Simulation summary

crystal; symmetry; system; functional; remark; result; experiment
1T-SnSe2; P-3m1; sheet, 3 layers; HSEsol; -; calculated smallest direct gap 1.518 eV; bulk SnSe2 (CdI2 type (C6), P-3m1): smallest direct gap = 1.62 eV (direct transition, optical absorption)
CoPd3; Pm-3m; -; PET-OMat-S (machine-learned potential); -; formation energy 0.04 eV per atom; -
Pt₂GeSi(100) surface; Pmma, No. 51; t_film = 5.0 Å; RPBE; -; density of states within about 0.2 eV of the Fermi level 0.167 states/eV per atom; -
InKS₂(112̄0) surface; R3̄m, No. 166; t_film = 5.9 Å; GGA-PBE; -; calculated band gap 1.66 eV; -
Ge₇SeTe₆; R3, No. 146; Se_Te× (site 1 of 2), 28-atom supercell, elemental reference states; r²SCAN; -; formation energy -0.24 eV; -
Nb₄Hf₂C₅; C2, No. 5; -; GGA-PBE; -; formation energy -0.80 eV per atom; -
SrKCO₃F(112̄0) surface; P6̄m2, No. 187; t_film = 13.1 Å; r²SCAN; -; ionization energy 5.74 eV; -
AsP; -; As_P× (site 3 of 3) in a sheet, supercell size: 36 atoms, chemical potential limit: P-rich; r2SCAN+rVV10; doubtful: it includes the strain energy of another functional's geometry; formation energy -0.27 eV; -
AlIn; P4/mmm; -; PET-OMat-S (machine-learned potential); doubtful: it relaxed to a cell whose proportions differ from the given one's by over 8%; volume 22.1 Å³ per atom; -
Ga₂In₃P₃As₂; Imm2, No. 44; -; GGA-PBE; -; formation energy -0.27 eV per atom; -
NiPO₃; C2/m, No. 12; -; LDA; not the ground state; largest spin moment on one atom 1.506 μB; -
NiCoSi₂; Pmm2, No. 25; -; GGA-PBE; -; "density of states within about 0.2 eV of the Fermi level 0.373 states/eV per atom; mean Fermi velocity 3.915 10⁵ m/s; spin polarisation near the Fermi level -22.15 %; largest spin moment on one atom 0.303 μB"; -
NbN; -; (11-20) film, about 9 Å thick, with Ga for the outermost Nb; LDA; -; work function 4.91 eV; -
rutile (TiO₂); -; V_O×, 24 atoms per supercell; GGA-PBEsol; doubtful: the moment doesn't fit the electron count, so bands are partly filled on this k-mesh; "net spin moment of the cell 0.794 μB; largest spin moment on one atom 0.152 μB"; -
Ta₃Br₆Cl₂; -; two-dimensional (2D) nanosheet; GGA-PBEsol; doubtful; work function 4.06 eV; -
NbTi₂HfN₄; C2/m, No. 12; Zr_Hf, 25% Zr doping; r²SCAN; doubtful: a reported test of magnetic order or of stability may not show what is said of it; density of states within about 0.4 eV of the Fermi level 0.373 states/eV per atom; -
FeB; -; (001) thin film, film thickness ~7 Å; LDA; -; "density of states within about 0.2 eV of the Fermi level 0.828 states/eV per atom; spin polarisation near the Fermi level -63.72 %; largest spin moment on one atom 1.535 μB"; -
Sn₂S₃Se; Ima2, No. 46; Sᵢ×, 24 atoms per supercell; GGA-PBE; -; "calculated widest gap near the Fermi level 0.222 eV; calculated gap between filled and empty levels 0.222 eV"; -
GaIn₃As₂Sb₂; P3m1, No. 156; Pb_Ga, site fraction 1/4; GGA-PBEsol; -; "lattice constant a 4.426 Å; lattice constant c 14.43 Å; mean distance from the doped site to its 4 nearest neighbours 2.843 Å; change in volume per atom 2.017 %"; -
Al₂InSb₃(112̄0) surface; P3m1, No. 156; t_film = 9.0 Å; LDA; -; electron affinity 4.00 eV; -
chalcopyrite CdGeAs₂; -; -; GGA-PBEsol; -; "lattice constant a 5.940 Å; lattice constant c 11.33 Å; density 5.564 g/cm³; mean distance to the nearest neighbour 2.494 Å; mean distance from Cd to its 4 nearest neighbours 2.620 Å"; a = 5.943, c = 11.217 Å (tetragonal), density = 5.6 g/cm³ (chalcopyrite, 298 K, crystalline)
ZnMgSe₂(112̄0) surface; R3m, No. 160; t_film = 4.1 Å; HSE06@PBE; -; ionization energy 6.81 eV; -
cubic ZrBaO₃; Pm3̄m, No. 221; V_Zr×, 35 atoms per supercell; GGA-PBEsol; -; "calculated widest gap near the Fermi level 3.435 eV; calculated gap between filled and empty levels 0.000 eV"; undoped ZrBaO3 (cubic perovskite, Pm-3m): band gap = 4.74 eV (UV-visible transmittance)
wolframite-type TaScO₄; -; -; WC; doubtful: it includes the strain energy of another functional's geometry; formation energy -3.38 eV per atom; -
AuCoFe₂; Pmmm, No. 47; -; GGA-PBE; -; bulk modulus 158 GPa; -
AlGa₂P₂Sb; -; (112̄0) thin film, ca. 8 Å thick, in the ordered crystal's own setting; GGA-PBEsol; -; "lattice constant a 6.947 Å; lattice constant b 9.841 Å; mean distance to the nearest neighbour 2.388 Å; height between the outermost atoms 7.230 Å"; -
In3GaSe3S; P3m1; neutral Se vacancy (site 1 of 3), 32-atom cell; PBE+D3(BJ); -; "mean outward shift of the defect site's first shell of neighbours -0.283 Å; largest shift of a host atom 0.288 Å"; -
ZnSiN₂; R3m, No. 160; S_N (next to 1 Si), site fraction 1/14; GGA-PBE; -; "lattice constant a 3.140 Å; lattice constant c 15.82 Å; mean distance from the doped site to its nearest neighbour 2.144 Å; change in volume per atom 4.433 %"; -
AlGaO3; R-3; (0001) surface, 13.3 Å film; GGA-PBEsol; -; surface energy 1.12 J/m²; -
TaMoSe4; P-6m2; In substituting for Mo, 1 in 4; PET-OMat-S (machine-learned potential); doubtful: it includes the strain energy of another functional's geometry; substitution energy 3.35 eV; -
Zn₆Eu₃AsP₅; P31m, No. 157; -; MACE-MPA-0 (machine-learned potential); -; formation energy -0.74 eV per atom; -
In₂S₃(112̄0) surface; R3̄, No. 148; t_film = 12.9 Å; LDA; -; surface energy 0.50 J/m²; -